Calculated properties

- Ba2BiTaO6 in R-3, [1-100], [0001] shear strain component = +1.2%: GGA-PBEsol strain energy E_s -0.137 meV atom⁻¹, tangential stress 0.189 GPa
- InWN3 in Pmc21, (001) biaxial strain, ε = +1%: PET-OMAD-S (machine-learned potential) atomic volume 12.6 Å3/atom
- Ag2CdSiS2Se2 in C2, -0.8% uniaxial strain along [010]: r²SCAN hole effective mass (harmonic mean over directions) 1.008 mₑ, strain energy E_s 0.147 meV atom⁻¹, uniaxial stress σ (positive in tension) -0.226 GPa
- Nb2GaC MAX phase in P63/mmc, -0.5% uniaxial strain along [0001]: HSE atomic volume 14.3 Å3/atom
- CdAlSbSe in R3m: vdW-DF-cx min. optical phonon freq. at Γ (imag. as negative) 39.55 1/cm
- H3Te2 in P1: PET-OMAD-S+D3(BJ) (machine-learned potential) (remark: without LO-TO splitting) ω_max(Γ) 1721 1/cm
- YGeNO2 in I212121: HSE CBM effective mass 0.39 mₑ
- scheelite-type rubidium perrhenate, (100) biaxial strain, ε = +3%: GGA-PBEsol (remark: without LO-TO splitting) ω_max(Γ) 978 1/cm
- BaO2 (barium peroxide) in I41/amd: GGA-PBEsol (remark: doubtful) atomic volume 24.4 Å3/atom [experiment: BaO2 (I4/mmm): volume 16.33 Å³/atom (diffraction)]
- Pd4Ag2Hg in Immm: r²SCAN N(E) within ~0.2 eV of E_F 0.577 states/eV per atom
- C4H5NO4Te in P-1: r2SCAN+D3(BJ) (remark: doubtful: it includes the strain energy of another functional's geometry) E_f -0.38 eV/atom
- NaScBi2O6 in R3: SevenNet-0 (machine-learned potential) min. optical phonon freq. at Γ (imag. as negative) 97.34 1/cm
- BaHfBi2O8 in C2/m: GGA-PBEsol hole effective mass (harmonic mean over directions) 4.302 mₑ
- Hf3Mn2Pd in P4/mmm: WC (remark: doubtful: it includes the strain energy of another functional's geometry) E_f -0.38 eV/atom
- Sr2FeTaO6 in P4/mmm, (001) biaxial strain, ε = +3%: r²SCAN cell length a 4.080 angstrom, c-axis length 7.935 angstrom, density 6.386 g/cm^3, nearest-neighbor distance averaged over all atoms 2.134 angstrom, shortest O nearest-neighbour distance 1.933 angstrom, longest center-to-vertex distance in the O coordination polyhedron 2.040 angstrom
- KBi2NbO6 in R3: HSE (remark: doubtful) hole effective mass (harmonic mean over directions) 2.104 mₑ
- C8H12Cl4N4O2V2 in P-1, P = 2 GPa: PBEsol+DMFT largest local d moment surviving at long times in the paramagnet 1.015 μ_B, instantaneous d-shell moment (maximum over sites) 1.668 μ_B
- K2N2F in C2/m: AM05 E_f -1.35 eV/atom
- Ti2Pt3 in Cmcm: r²SCAN N(E) within ~0.2 eV of E_F 0.588 states/eV per atom
- Al5P2AsSb2 in Cm: PET-OMAD-S (machine-learned potential) atomic volume 24.0 Å3/atom
- MgTiF6 in R-3: GGA-PBEsol E_f -3.50 eV/atom
- TiO2 (titania) in P63/mmc: r²SCAN (remark: doubtful) hole effective mass (harmonic mean over directions) 1.478 mₑ [experiment: TiO2 (anatase, I41/amd): hole mass 0.8 m_e]
- MnPdGa2 in P4/mmm: MACE-MPA-0 (machine-learned potential) (remark: not the ground state) min. optical phonon freq. at Γ (imag. as negative) 79.19 1/cm
- Zn2SeO in P-4m2: GGA-PBEsol (remark: doubtful) hole effective mass (harmonic mean over directions) 0.628 mₑ
- IrMgIn3 in Pm-3m, at the lattice parameters of CoMgIn3: HSE N(E) within ~0.2 eV of E_F 0.341 states/eV per atom
- ScNiC2 in Amm2: GGA-PBEsol transverse wave speed c_T in a polycrystalline solid 4.531 km s⁻¹, θ_D from elastic constants 687.8 K
- SrAgAs in P-6m2: PET-MAD-S 1.6 (machine-learned potential) G_VRH 30.26 GPa, isotropic Young's modulus in the Voigt–Reuss–Hill (VRH) scheme 76.08 GPa, single-crystal elastic constant C11 120.3 GPa, single-crystal elastic constant C12 46.61 GPa, single-crystal elastic constant C13 18.29 GPa, single-crystal elastic constant C33 80.89 GPa
- NaCuCdS2 in P3m1, P = 1.5 GPa: DSH computed lowest direct band-gap energy E_dir 1.992 eV
- Cr2MoVN4 in P-6m2: optB86b-vdW N(E) within ~0.2 eV of E_F 0.514 states/eV per atom
- MnAu5 in Cmmm: GGA-PBEsol E_f -0.02 eV/atom
- HfTaMo2Ge2 in P4mm: r²SCAN density 11.56 g/cm^3, nearest-neighbor distance averaged over all atoms 2.670 angstrom, cell length a 3.735 angstrom, c-axis length 7.172 angstrom, ⟨d_NN⟩ (Mo site, 8-fold coordination) 2.674 angstrom
- La2Ir3GaSi4 in P-4m2: PET-MAD-S 1.6 (machine-learned potential) (remark: without LO-TO splitting) ω_max(Γ) 307 1/cm